r2SCAN meta-GGA run on Tc2Os3C (space group P6_3/mmc) finished: average volume per atom = 12.7 Å³ per atom
r2SCAN+rVV10 run on Mo3Sb2Te3 (space group C2/m) finished: average volume per atom = 27.9 Å³ per atom
r2SCAN meta-GGA run on Co3Ir (space group Pm-3m) finished: average volume per atom = 12.1 Å³ per atom
r2SCAN+rVV10 run on BaSnN2 (space group R-3m) finished: average volume per atom = 15.8 Å³ per atom
r2SCAN meta-GGA run on Zn3SiO5 (space group P2_1) finished: average volume per atom = 12.3 Å³ per atom
r2SCAN meta-GGA run on BeP2 (space group P21/c) finished: average volume per atom = 16.3 Å³ per atom
r2SCAN meta-GGA run on Pt3Ga2Al4 (space group P-3m1) finished: average volume per atom = 17.2 Å³ per atom
r2SCAN meta-GGA run on MnSiN2 (space group Pna2_1) finished: average volume per atom = 10.7 Å³ per atom; vs measured: volume = 10.83 Å³/atom (diffraction)